DFT results

crystal, space group, case, theory, result, experiment
trigonal Ni7Pt2, P-31m, -, PBEsol, D_calc 12.71 g/cm³; mean NN distance 2.466 Å; lattice constant a 4.434 Å; length of lattice vector c 6.149 Å; average of the 12 shortest interatomic distances from the Pt site 2.571 Å, -
rhombohedral Bi4Te3, R-3m, -, r²SCAN+D3(BJ), D_calc 8.255 g/cm³; mean NN distance 3.090 Å; lattice constant a 4.442 Å; length of lattice vector c 86.09 Å; Te-site bond distance averaged over the first neighbor shell 3.165 Å, "Bi4Te3 (pilsenite, R-3m): density = 8.45 g/cm³"
cubic CaSi2, P4332, -, r²SCAN, D_calc 2.489 g/cm³; mean NN distance 2.605 Å; lattice constant a 6.356 Å; average of the 8 shortest interatomic distances from the Ca site 3.179 Å, CaSi2 (R-3m): density = 2.5 g/cm³ (298 K)
trigonal BaPbTeO6, P312, -, r²SCAN, D_calc 6.301 g/cm³; mean NN distance 2.053 Å; lattice constant a 5.500 Å; length of lattice vector c 5.715 Å; average of the 6 shortest interatomic distances from the Ba site 2.713 Å, -
W3C2, Cmcm, -, PBEsol, D_calc 16.94 g/cm³; mean NN distance 2.146 Å; lattice constant a 2.952 Å; b 10.01 Å; length of lattice vector c 7.640 Å; average of the 4 shortest interatomic distances from the W site 2.173 Å, -
rhombohedral CoGeO3, R32, ↑↓↑↓ spin stacking of (10-10) planes, r²SCAN, D_calc 6.124 g/cm³; mean NN distance 1.924 Å, -
V2AuAl, I4/mmm, -, r²SCAN, D_calc 9.422 g/cm³; mean NN distance 2.593 Å; lattice constant a 3.667 Å; length of lattice vector c 8.539 Å; average of the 12 shortest interatomic distances from the V site 2.741 Å, -
orthorhombic YAl2GaN4, Cmmm, -, HSE06, D_calc 5.464 g/cm³; mean NN distance 2.112 Å; lattice constant a 6.129 Å; b 8.592 Å; length of lattice vector c 3.100 Å; average of the 6 shortest interatomic distances from the Y site 2.256 Å, -
monoclinic Ir2As5O12, C2/m, -, PBEsol, "D_calc 6.895 g/cm³; mean NN distance 1.891 Å; lattice constant a 13.34 Å; b 5.604 Å; length of lattice vector c 6.754 Å; ∠(a, c) of the conventional cell 114.9 degrees", -
Rb2AuNiF6, Fm-3m, -, r²SCAN, D_calc 5.877 g/cm³; mean NN distance 2.200 Å; lattice constant a 8.485 Å, -
α-ZrSi, -, -, PBEsol, D_calc 5.731 g/cm³; mean NN distance 2.588 Å; lattice constant a 6.942 Å; b 3.775 Å; length of lattice vector c 5.276 Å; average of the 7 shortest interatomic distances from the Zr site 2.768 Å, "density = 5.56 g/cm³ (B27 orthorhombic), a = 6.993, b = 3.784, c = 5.3 Å (powder, Debye-Scherrer XRD, on the paper's own axes)"
orthorhombic FeCoNi, Amm2, -, PBEsol, D_calc 9.020 g/cm³; mean NN distance 2.448 Å; lattice constant a 3.490 Å; b 3.486 Å; length of lattice vector c 10.50 Å; average of the 12 shortest interatomic distances from the Co site 2.467 Å, -
orthorhombic TiCo2CuAlGa, Pmm2, "Pmm2 ordering, 0% unlike pairs", r²SCAN, D_calc 7.297 g/cm³; mean NN distance 2.476 Å; lattice constant a 2.898 Å; b 4.099 Å; length of lattice vector c 12.49 Å, -
orthorhombic Hf3Pt2NiSi3, Imm2, -, r²SCAN, D_calc 11.16 g/cm³; mean NN distance 2.533 Å; lattice constant a 4.211 Å; b 12.63 Å; length of lattice vector c 5.978 Å; average of the 10 shortest interatomic distances from the Hf site 2.822 Å, -
orthorhombic Au3AgIn3Sn2, C2221, -, r²SCAN, D_calc 10.07 g/cm³; mean NN distance 2.799 Å; lattice constant a 6.594 Å; b 19.41 Å; length of lattice vector c 6.597 Å, -
tetragonal YHfNi2, P4/mmm, -, r²SCAN, D_calc 9.163 g/cm³; mean NN distance 2.750 Å; lattice constant a 3.218 Å; length of lattice vector c 6.733 Å; average of the 13 shortest interatomic distances from the Ni site 2.950 Å, -